MACE-MPA-0 (machine-learned potential) run on W2Zr3 (space group I4/mmm, No. 139), +0.8% uniaxial strain along [001] finished: cell volume per atom = 20.0 Å^3/atom
SevenNet-0 (machine-learned potential) run on Fe5Ge2 (space group Ibam, No. 72), -1% biaxial strain in the (001) plane finished: cell volume per atom = 12.6 Å^3/atom
SevenNet-l3i5 (machine-learned potential) run on InLu5N6 (space group C2/m, No. 12) finished: cell volume per atom = 13.3 Å^3/atom
DFT (LDA) run on φ-AgIn2 (space group I4/mcm, No. 140), +1.5% uniaxial strain along [001] finished: cell volume per atom = 21.1 Å^3/atom [measured: unstrained AgIn2 (I4/mcm): volume = 22.17 Å³/atom (diffraction)]
PET-OMat-S (machine-learned potential) run on PbZn5S4Se2 (space group P3m1) finished: cell volume per atom = 23.2 Å^3/atom
PET-OMAD-S (machine-learned potential) run on GePb11 (space group P31m) finished: cell volume per atom = 39.6 Å^3/atom
DFT-PBEsol run on GaNiPt4 (space group Cmmm, No. 65), spins alternating (001) planes finished: cell volume per atom = 14.0 Å^3/atom
DFT-PBEsol run on CrCsTe2 (space group R3m, No. 160) finished: cell volume per atom = 31.1 Å^3/atom